Calculated properties

Crystal & Space group & Method & Computed energy gap [eV] & experimental value \\
\hline
calcium silver fluoride CaAgF$_3$ & #161 & r²SCAN & 2.81 & - \\
palladium indium oxide Pd$_2$InO$_4$ & #88 & HSE & 0.00 & - \\
Ti$_3$SbN & #63 & r²SCAN & 0.00 & - \\
As2I4 & P-1 & r2SCAN+rVV10 & 1.50 & - \\
yttrium bismuth oxide YBiO$_3$ & #161 & G0W0 with spin-orbit coupling & 4.57 & YBiO3 (defective fluorite-type cubic, Fm-3m): smallest direct gap = 3.6 eV (film, spectroscopic ellipsometry and optical transmission) \\
barium lutetium sulfide BaLu$_2$S$_4$ & #62 & r²SCAN & 2.03 & - \\
BaAl4Se7 & Pc & HSE & 3.48 & - \\
ilmenite-type LiAsO$_3$ & #148 & HSE & 5.85 & - \\